Computed values

formula & symmetry & system & method & remark & result & measured \\
\hline
chalcopyrite CuInS$_{2}$ & #122 & based on the r2SCAN crystal structure & an optimally tuned hybrid with spin-orbit coupling & - & calculated minimum direct band gap 1.26 eV & band gap 1.57 eV \\
double perovskite La$_{2}$MgTiO$_{6}$ & - & - & DFT (PBEsol) & - & lattice constant a 5.525 Å; lattice parameter b 5.575 Å; cell parameter along the c axis 9.569 Å; ∠(a, c) 125.15 deg & a = 5.564 Å (powder XRD, on the paper's own axes) \\
GdMnO3 & Pnma & - & HSEsol & - & lattice constant a 5.838 Å; lattice parameter b 7.332 Å; cell parameter along the c axis 5.278 Å & a = 5.318, b = 5.866, c = 7.431 Å (orthorhombic distorted perovskite (Pbnm), single crystal, Pbnm setting, on the paper's own axes) \\
Ba2ZrS4 & I4/mmm & - & revPBE & - & average volume per atom 28.8 Å3/atom & - \\
sillenite Bi$_{12}$TiO$_{20}$ & - & - & rVV10 & - & elastic constant C$_{33}$ 120 GPa; elastic constant C$_{44}$ 24.4 GPa; elastic constant C$_{66}$ 24.4 GPa & C44 24 GPa (295 K) \\
α-SnS & #62 & - & HSE06, corrected for spin-orbit coupling & - & E$_{form}$ -0.43 eV per atom & formation enthalpy -101 kJ/mol (orthorhombic) \\
MnP-type CoP & - & - & vdW-DF3-opt2 & - & net magnetic moment μ 0.00 μ_B/atom & - \\
α-SnSe & Pnma & - & r2SCAN meta-GGA & - & average volume per atom 28.3 Å3/atom & SnSe (Fm-3m): volume 27.27 Å³/atom (diffraction) \\
ferrosilite (FeSiO$_{3}$) & #61 & - & HSEsol & - & lattice constant a 5.219 Å; lattice parameter b 18.300 Å; cell parameter along the c axis 9.009 Å & a = 5.239, b = 18.417, c = 9.073 Å (diffraction, on the paper's own axes) \\
rocksalt RbI & - & - & RPBE & - & lattice constant a 7.752 Å & a = 7.347 Å (NaCl type, powder, 300 K, X-ray diffraction) \\
rhombohedral BiI$_{3}$ & - & based on the r²SCAN-rVV10 crystal structure & G0W0 and the Bethe-Salpeter equation, for the lowest exciton, which may be dark or indirect & - & calculated optical gap 3.33 eV & band gap 1.73 eV \\
α-NiS & - & - & DFT-LDA & - & net magnetic moment μ 0.00 μ_B/atom & - \\
inverse spinel NiFe2O4 & Imma & - & r2SCAN meta-GGA & the highest polar mode's & zone-center transverse-optic mode frequency ω$_{TO}$ 664 cm^-1 & - \\
BaMnO$_{3}$ (barium manganese oxide) & #186 & - & r2SCAN+D3 & - & E$_{form}$ -2.67 eV per atom & - \\
cubic PrH$_{2}$ & - & - & B3LYP & - & lattice constant a 5.604 Å & a = 5.517 Å (fcc) \\
RbTbSe$_{2}$ (rubidium terbium selenide) & #166 & - & revPBE & - & lattice constant a 4.304 Å; cell parameter along the c axis 24.332 Å & a = 4.22, c = 23.631 Å (153 K, diffraction) \\
BaMn$_{2}$As$_{2}$ (barium manganese arsenide) & #139 & - & HSE06 hybrid DFT & - & lattice constant a 4.219 Å; cell parameter along the c axis 13.568 Å & a = 4.169, c = 13.473 Å (tetragonal ThCr2Si2-type, single crystal, 293 K, single-crystal x-ray diffraction) \\
L12 LaPd$_{3}$ & - & - & HSEsol & - & lattice constant a 4.150 Å & a = 4.234 Å (diffraction) \\
chalcopyrite AgGaS$_{2}$ & - & - & revPBE & - & longitudinal wave velocity v$_{l}$ 4.30 km s⁻¹; transverse sound speed c$_{T}$ 2.18 km s⁻¹; Debye temp. 254 K & Debye temperature 255 K (T -> 0 K) \\
CdCl2-type CoCl2 & R-3m & on the r2SCAN+U+rVV10 structure & HSE06 hybrid DFT & on the structure from r²SCAN+U+rVV10 & electronic dielectric constant 3.41 & - \\
CdMoTeO$_{6}$ & #113 & - & r2SCAN meta-GGA & - & lattice constant a 5.284 Å & a = 5.284, c = 9.059 Å (powder X-ray diffraction) \\
Cr3Si-type Nb$_{3}$Al & - & - & optB88-vdW & - & E$_{form}$ -0.17 eV per atom & formation enthalpy -0.2 eV/atom (powder, 298 K, Knudsen effusion vapour pressure) \\
rocksalt NbC & - & - & DFT (PBEsol) & - & E$_{form}$ -0.62 eV per atom & formation enthalpy -33 kcal/mol (NaCl type, 298 K) \\
chalcopyrite ZnSnAs$_{2}$ & - & - & HSE06 hybrid DFT & - & E$_{form}$ -0.26 eV per atom & formation enthalpy -58.6 kJ/mol \\